Bi3Se4, P substituting for Se (6-fold site) in a sheet, 1 in 16 | GGA-PBE | a: 4.288 Å | height difference Δz between the highest and lowest atoms: 10.33 Å | mean dopant–neighbour distance over the 6 closest atoms: 2.997 Å | areal strain based on area per atom: -2.518 %
cubic LiZnSb | PET-MAD-S 1.6 (machine-learned potential) | longitudinal sound velocity vl (polycrystalline): 4.065 km/s | isotropic aggregate VS: 2.445 km/s | Debye temperature (elastic): 291.1 K
orthorhombic Li₂Mg (Cmcm, orthorhombic), (100) facet, 7.3 Å thick | r²SCAN | calculated bandgap energy: 0.0 eV
monoclinic LaYTa₂O₈ (P2, monoclinic) | GGA-PBEsol | ΔE_mix vs. P2/c YTaO₄ and P2/c LaTaO₄: 12.31 meV per atom | hole effective mass (harmonic mean over directions): 2.086 m_0
tetragonal Ba₂Ca₂HfTi₃O₁₂ (P4̄, tetragonal) | r²SCAN (remark: doubtful: it includes the strain energy of another functional's geometry) | ΔE_mix vs. I4̄2m BaCaTi₂O₆ and I4̄2m BaCaHf₂O₆: 5.491 meV per atom
tetragonal SiO₂ (I4̄, tetragonal), (110) facet, 12.5 Å thick | PBE+D3(BJ) | IP: 8.1 eV [experiment: SiO2 (amorphous): ionisation energy 9.4 eV]
HfWTe8 (P422) | GGA-PBEsol (remark: without LO-TO splitting) | maximum zone-center phonon frequency (no LO-TO splitting): 180 cm^-1
orthorhombic ZrTiSi₄ (Amm2, orthorhombic), neutral Zr-on-Ti antisite, calculated in a cell of 30 atoms | LDA | density of electronic states g(E) within roughly 0.4 eV on either side of the Fermi level: 0.254 states/eV per atom
orthorhombic Au₂PbP₂ (Cmcm, orthorhombic) | PET-OMat-S (machine-learned potential) | formation enthalpy: -0.2 eV atom⁻¹
SnGe (R-3m), (0001) surface, 14.3 Å film, hydrogen-capped | GGA-PBE | density of electronic states g(E) within roughly 0.2 eV on either side of the Fermi level: 0.031 states/eV per atom | surface formation energy with respect to the bulk and H₂ molecules: 0.412 J/m2
La (I4/mmm), Y substituting for La, 1 in 36 | PET-OMAD-S (machine-learned potential) (remark: doubtful: it relaxed to a cell whose proportions differ from the given one's by over 8%) | energy of substitution: -0.8 eV
trigonal Co₂AlSi₂ (P3̄m1, trigonal), (112̄0) facet, 3.9 Å thick | GGA-PBEsol | specific surface energy: 1.9 J/m2
Cd2SSe (P3m1), (11-20) surface, 8.6 Å film | HSE | calculated bandgap energy: 2.6 eV
CoNiSi₂, slab cut parallel to the (010) plane, ≈12-Å-thick layer with the outermost Co substituted by Ir, indices in the ordered crystal's lattice basis | r²SCAN | density of electronic states g(E) within roughly 0.2 eV on either side of the Fermi level: 0.395 states/eV per atom
tetragonal PbSbO₂Br (I4mm, tetragonal), (100) facet, 5.9 Å thick | GGA-PBE | calculated bandgap energy: 1.2 eV [experiment: bulk PbSbO2Br (alloy, I4/mmm): band gap 2.67 eV (UV/Vis diffuse reflectance)]
tetragonal BaEuTi₂O₆ (P4/mmm, tetragonal) | r²SCAN (remark: doubtful: it includes the strain energy of another functional's geometry) | formation enthalpy: -3.4 eV atom⁻¹
TaS2 (R-3m), sheet, 4 layers | rev-vdW-DF2 | density of electronic states g(E) within roughly 0.2 eV on either side of the Fermi level: 0.511 states/eV per atom
Fe2Ni3 (Immm) | GGA-PBE | density of electronic states g(E) within roughly 0.2 eV on either side of the Fermi level: 0.863 states/eV per atom | DOS spin polarization near EF: -63.43 % | maximum spin magnetic moment on a single atom: 2.766 μB
trigonal La₂NiPd₃Zn₃Ge₃ (P3m1, trigonal) | r²SCAN | density of electronic states g(E) within roughly 0.4 eV on either side of the Fermi level: 0.436 states/eV per atom
Hf2S2SeTe (P3m1) | r²SCAN | density of electronic states g(E) within roughly 0.4 eV on either side of the Fermi level: 0.167 states/eV per atom
rhombohedral Hf₅CN₄ (R3̄m, rhombohedral), neutral N vacancy defect (site 2 of 2), calculated in a cell of 30 atoms | GGA-PBE | avg. 1NN radial relaxation around the defect (+ outward, − inward): 0.052 Å | displacement d_max of the most displaced host atom: 0.074 Å
Mg2Zn3S5 (Cm), neutral Zn-on-Mg antisite (site 2 of 2), 30-atom cell, from the pure elements | PET-MAD-S 1.6+D3(BJ) (machine-learned potential) | formation energy: 1.3 eV
Mo₃SeS₅, 2D slab | GGA-PBEsol (remark: doubtful) | conduction band minimum below the vacuum level: 4.4 eV
monoclinic MgZn₃O₄ (Cm, monoclinic), (010) facet, 6.5 Å thick | GGA-PBEsol | IP: 5.9 eV